Simulation summary

Calculations on 2H-germanium with PET-OMAD-S (machine-learned potential) yield a volume of 22.8 Å³ per atom. As measured, Ge (Fd-3m) has a volume of 22.64 Å³/atom (298 K, diffraction).